PET-MAD-S 1.6+D3(BJ) (machine-learned potential) run on CsH2P (space group Cm) finished: lowest zone-center optical phonon frequency (negative if imaginary) = 79.67 cm^-1
DFT-LDA run on CdFeRhSc (space group F-43m) finished: formation enthalpy = -0.2 eV per atom
DFT-LDA run on Ga2Fe2YC (space group P4/mmm), (001) biaxial strain, ε = -3% finished: volume = 12 Å3/atom
PBEsol+DMFT run on Zn2Ti3Zr3Si (space group P-62m) finished: max. long-lived d moment (PM state) = 0.289 μB, highest instantaneous on-site magnetic moment of the d electrons = 1.675 μB, mass enhancement factor = 1.141
PET-OMAD-S (machine-learned potential) run on InKCs2BrCl3 (space group Pm) finished: formation enthalpy = -1.6 eV per atom
DFT-LDA run on ZnAlCu2Mg8 (space group P422), -0.5% [001] uniaxial strain finished: D(E) averaged from about 0.4 eV below to about 0.4 eV above EF = 0.368 states/eV per atom
GGA-PBEsol run on ScTa2Zn6 (space group P6/mmm) (remark: without LO-TO splitting) finished: top zone-centre optical mode = 266 cm^-1
HSE06 hybrid DFT run on B1 zinc(II) oxide, +1% [001] uniaxial strain (remark: without LO-TO splitting) finished: top zone-centre optical mode = 249 cm^-1; vs measured: ZnO (P63mc): highest zone-centre phonon = 552 cm⁻¹ (the silent B1 mode, at 10 K, by inelastic neutron scattering, on a single crystal)
PET-OMat-S (machine-learned potential) run on TaCdN2 (space group P4/mmm) finished: G_VRH = 102.1 GPa, Young's modulus E in the Hill approximation = 267.6 GPa, elastic stiffness constant C11 = 363.7 GPa, elastic stiffness constant C12 = 166.1 GPa, elastic stiffness constant C13 = 161.2 GPa, elastic stiffness constant C33 = 416.8 GPa
GGA-PBEsol run on Be2SSe (space group P-4m2) finished: lowest zone-center optical phonon frequency (negative if imaginary) = 180.4 cm^-1
PET-OMat-S (machine-learned potential) run on TiHf4Sc (space group Amm2), (100) biaxial strain, ε = -1.2% (remark: without LO-TO splitting) finished: top zone-centre optical mode = 219 cm^-1
GGA-PBEsol run on HgCd3STe3 (space group Pm), under 6 GPa finished: volume = 29 Å3/atom